DFT results

| Crystal | Symmetry | Case | expt. | Functional | Remark | Result |
|---|---|---|---|---|---|---|
| zinc-blende ScP | - | - | ScP (Fm-3m): volume = 18.74 Å³/atom (diffraction) | r2SCAN+rVV10 | - | atomic volume 25.8 Å3/atom |
| ordered Hg$_{0.5}$Zn$_{0.5}$Sn$_{0.75}$Ge$_{0.25}$P$_{2}$ | P-4, no. 81 | - | - | r2SCAN+rVV10 | - | magnetization M 0.00 μ_B/atom |
| In$_{2}$MoO$_{6}$ | P4$_{2}$/mnm, no. 136 | - | - | r2SCANh | - | formation enthalpy -1.88 eV per atom |
| Sb$_{8}$O$_{11}$ | Cm, no. 8 | - | - | G₀W₀@r2SCAN (with r2SCAN's spin-orbit coupling added) | - | calculated spin-orbit-corrected G0W0 minimum direct gap 3.38 eV; calculated difference between the direct and fundamental band gaps (G0W0+SOC) 0.18 eV |
| Y$_{5}$Tl$_{2}$B$_{8}$ | R-3m, no. 166 | (0001)-oriented surface | - | r2SCAN meta-GGA | on the Y side of (0001), next to Y | r2SCAN final-state (FS) energy of H$_{2}$ split into neighbouring adsorbates -2.04 eV |
| NbSiO | Cmcm, no. 63 | - | - | r2SCAN meta-GGA | - | formation enthalpy -1.14 eV per atom |
| Ta2FeIrGeSb | Pmn21 | - | - | r2SCAN+rVV10 | - | formation enthalpy -0.42 eV per atom |
| Pb$_{17}$PtZr$_{6}$Ti$_{12}$O$_{54}$ | Pm, no. 6 | - | - | HSE06 hybrid DFT | - | calculated SOC-corrected band gap 3.12 eV |
| AgMg$_{2}$InS$_{4}$ | I-42m, no. 121 | lanthanum substitutional on magnesium (La$_{Mg}$) | - | a hydrogen-like model (on r2SCAN+rVV10's band mass) | a hydrogen-like estimate | La donor level below the conduction band minimum (HSE06) 0.06 eV; HSE06 energy separation between the deepest defect level and the nearest band edge 0.06 eV |
| CsCdAl2As3 | Ama2 | (010) surface | - | r2SCAN meta-GGA | - | ionization potential 2.97 eV |
| Ca$_{2}$Bi$_{2}$O$_{7}$ | Imma, no. 74 | (110)-oriented surface | - | r2SCAN meta-GGA | - | surface energy 0.86 J/m² |
| SrO$_{2}$ | I4/mmm, no. 139 | - | - | a calculation of effective masses (r2SCAN on HSE06's structure, without spin-orbit coupling) | - | m*$_{DOS}$,e 0.71 m0; DOS effective mass m$_{d}$* for holes 6.13 m0; mean hole effective mass m$_{h}$* 2.74 m0; closest approach in energy of the next band to the lowest conduction band in the vicinity of the CBM 0.70 eV; effective electron mass m$_{n}$* in the direction of lowest mass 0.46 m0; electron effective mass in the heaviest direction 1.73 m0 |
| SmNb$_{4}$S$_{8}$ | P6$_{3}$/mmc, no. 194 | - | - | r2SCAN meta-GGA | - | density ρ 4.69 g/cm3; energy above the lowest-energy combination of other phases -16 meV per atom; electronic DOS g(E$_{F}$) 0.29 per eV per atom |
| Ge$_{2}$Si | Imma, no. 74 | - | - | HSE06 hybrid DFT | - | calculated minimum direct energy gap 1.53 eV; calculated SOC-corrected band gap 0.90 eV |
| NiRuP$_{6}$ | C2/m, no. 12 | - | - | r2SCAN meta-GGA | - | shear modulus G 104 GPa; Young's modulus E 253 GPa |
| Ni$_{4}$Zn$_{2}$AlGe | Pmmm, no. 47 | (010)-oriented surface, ISPIN = 1 | - | r2SCAN meta-GGA | - | surface energy 1.50 J/m² |